Computed values

Ag<sub>2</sub>Au<sub>4</sub>Ca (I4/mmm) by PET-OMAD-S (machine-learned potential) (remark: without LO-TO splitting) → ω<sub>max</sub>(Γ) 224 cm-1
In<sub>3</sub>Ru (P4<sub>2</sub>/mnm), uniaxial [100] strain of +1% by PET-MAD-S 1.6 (machine-learned potential) → strain energy E<sub>s</sub> 0.808 meV/atom, uniaxial stress (tension positive) 1.149 GPa
PtFe<sub>2</sub>B<sub>2</sub> (P4/mbm) by PBEsol (remark: doubtful) → magnetocrystalline anisotropy energy (positive for an easy axis) -0.106 meV/atom, uniaxial magnetocrystalline anisotropy constant K<sub>u</sub> (positive for easy axis) -1.774 MJ/m³
SiCl<sub>2</sub>F<sub>3</sub>I (Cmce) by r²SCAN+D4+SOC → electron effective mass 1.80 m0
GaMn<sub>4</sub>V<sub>3</sub> (Pmmm) by rVV10 (remark: doubtful) → formation energy per atom -0.24 eV atom⁻¹
Al<sub>2</sub>CuAgIr<sub>2</sub> (P4mm) by r2SCAN → formation energy per atom -0.40 eV atom⁻¹
TiNiCoTa (F-43m) by PET-OMat-S (machine-learned potential) → formation energy per atom -0.23 eV atom⁻¹
AgRuF<sub>6</sub> (R-3) by HSE06 (remark: doubtful: the cell may not be fully relaxed) → mean atomic volume 17.1 Å³/atom
Sn5S2SeTe2 (R-3m), +1.6% biaxial strain in the (0001) plane, other dimensions held by PBEsol → strain energy E<sub>s</sub> 5.005 meV/atom, avg. in-plane stress (+ = tension) 1.837 GPa
In2GaBAs4 (I-42m) by MACE-MPA-0 (machine-learned potential) → mean atomic volume 23.9 Å³/atom
bcc argon (Im-3m) by SCAN → calculated minimum direct energy gap 9.441 eV; vs observed: Ar (Fm-3m): optical gap = 12.06 eV (n=1 exciton in vacuum-ultraviolet absorption)
BiSc<sub>3</sub>Se<sub>2</sub> (Immm), in the unit cell of Sc<sub>3</sub>BiTe<sub>2</sub> by r2SCAN → N(E) within ~0.2 eV of E<sub>F</sub> 0.701 states/eV per atom